- MgF2 [Pbcn], Ag substituting for Mg, 1 in 8: WC (remark: doubtful: it includes the strain energy of another functional's geometry) substitution energy 8.1 eV
- orthorhombic CuAsSe₂ [Pna2₁, no. 33], (100) face, 11.4 Å thick layer: PET-OMAD-S (machine-learned potential) surface energy 0.1 J/m²
- hexagonal SrMgGa₄ [P6̄m2, no. 187]: r²SCAN+D3(BJ) formation energy -0.4 eV per atom
- tetragonal Co₂NiAl₅ [I4mm, no. 107], (100) face, 5.9 Å thick layer: PBEsol work function 4.6 eV
- triclinic SiGe₃N₄O₂ [P1, no. 1], neutral N vacancy (site 4 of 4), 30-atom cell, chemical potentials of the pure elements: r²SCAN formation energy 4.0 eV
- tetragonal ScGa₃Al₂N₆ [P4̄m2, no. 115], neutral N vacancy (site 2 of 3), 48 atoms/cell: HSE06 (remark: doubtful: the run may have ended in a false, metastable or unconverged electronic or spin state) computed widest gap near the Fermi level 2.538 eV, net spin moment of the cell 0.000 μB, largest spin moment on one atom 0.000 μB
- B2 RuSi: HSE06 density of states within about 0.4 eV of the Fermi level 0.103 states/eV per atom
- anti-CdCl2-type Cs₂O [R3̄m, no. 166], (112̄0) face, 6.2 Å thick layer: PBE0@PBE computed smallest direct gap 2.776 eV [experiment: bulk Cs2O (R-3m): smallest direct gap = 2.2 eV (powder, 4.2 K, optical absorption)]
- orthorhombic CaCu₂GaGe [Imm2, no. 44], (100) face, 12.0 Å thick layer: LDA density of states within about 0.2 eV of the Fermi level 0.373 states/eV per atom
- trigonal CaMg₅P₄ [P3̄m1, no. 164], (112̄0) face, 4.2 Å thick layer: r²SCAN electron affinity 2.8 eV
- orthorhombic AgCuNiSn [Ama2, no. 40], Au on the Cu site, sublattice concentration 1/8: MACE-MPA-0 (machine-learned potential) substitution energy 0.1 eV
- Pd3NiZn2 [Cmmm], (010) surface, 19.0 Å film: r²SCAN (remark: doubtful) surface energy 1.5 J/m²